Simulation summary

Within HSE, Na2TiO3 (C2/c) is found to have a calculated E_gap of 5.0 eV. A two-dimensional crystal of HfSeTe (#10) (2-layer stack) was studied in HSEsol, where its calculated E_gap equals 0.0 eV. Within GGA-PBEsol, AsGa3Sb2(11-20) (#156) (4.2 Å thick film) is found to have a calculated E_gap of 1.1 eV. As measured, AlP (F-43m) has a band gap of 2.45 eV (zincblende, 298 K, indirect). Within GLLB-SC, zinc blende aluminum monophosphide is found to have a calculated E_gap of 2.8 eV. The (11-20) surface of CdMgTe2 (P3m1) (9.1 Å film) was studied in LDA, where its calculated E_gap equals 2.2 eV. Within revPBE, Co4Fe(110) (#139) (5.2 Å thick film) is found to have a calculated E_gap of 0.0 eV. Bi6SSb2SeTe10 (#1) was studied in r2SCAN+D3(BJ)-ATM, where its calculated E_gap equals 0.4 eV. The (11-20) surface of MgCdS2 (R3m) (6.1 Å film) was studied in HSEsol, where its calculated E_gap equals 3.4 eV. As measured, HfO2 (phase not stated) has a band gap of 5.65 eV (300 K). hafnium dioxide (#61) was studied in HSE06@PBE, where its calculated E_gap equals 5.8 eV. Within HSE, Cl8MnNa4Ni (#10) is found to have a calculated E_gap of 3.1 eV. As measured, bulk Ca2PbO4 (orthorhombic, Pbam) has a band gap of 2.94 eV (powder). dicalcium lead tetraoxide(010) (#55) (14.6 Å thick film) was studied in GGA-PBE, where its calculated E_gap equals 1.6 eV. A (010) film of FeTe2 (about 9 Å thick, with Se for the outermost Te) was studied in GGA-PBEsol, where its calculated E_gap equals 0.0 eV. Within PBE0@PBE, GeNa2O4Zn (#12) is found to have a calculated E_gap of 4.2 eV. Within PBE0@PBE, GeO4Si (#65) is found to have a calculated E_gap of 5.3 eV. HfPbS3 (#62) was studied in GGA-PBEsol, where its calculated E_gap equals 1.4 eV. As measured, Al (Fm-3m) has a band gap of 0 eV (a metal, no gap). alpha-aluminium was studied in MS2, where its calculated E_gap equals 0.0 eV. potassium hexafluoroplatinate(10-10) (#164) (20.4 Å thick film) was studied in HSE06@PBE, where its calculated E_gap equals 4.6 eV. Within GGA-PBE, LaYCo4Au4As4 (Pm) is found to have a calculated E_gap of 0.0 eV. Experiment gives ZnGa2Te4 (I-4) a band gap of 1.35 eV (defect chalcopyrite, 298 K). Within r2SCAN+D3(BJ), defect chalcopyrite zinc gallium telluride (#82) is found to have a calculated E_gap of 1.4 eV. RbGa3 (I-4m2) was studied in HSE06@PBE (remark: doubtful: the k-points may have missed a band edge, or a crossing of bands), where its calculated E_gap equals 0.5 eV. ErSeTeTl(11-20) (#160) (4.3 Å thick film) was studied in GGA-PBE (remark: doubtful: the gap is so narrow that the bands may be crossed or inverted), where its calculated E_gap equals 0.1 eV. CN2Ti2V(10-10) (#164) (7.8 Å thick film) was studied in vdW-DF-cx (remark: doubtful), where its calculated E_gap equals 0.0 eV. As measured, bulk GaSb (F-43m) has a band gap of 0.67 eV (298 K). Within GGA-PBEsol, gallium(III) antimonide(100) (#119) (8.3 Å thick film) is found to have a calculated E_gap of 0.0 eV. BaCaO6Zr2(100) (#44) (11.7 Å thick film) was studied in AM05, where its calculated E_gap equals 3.8 eV.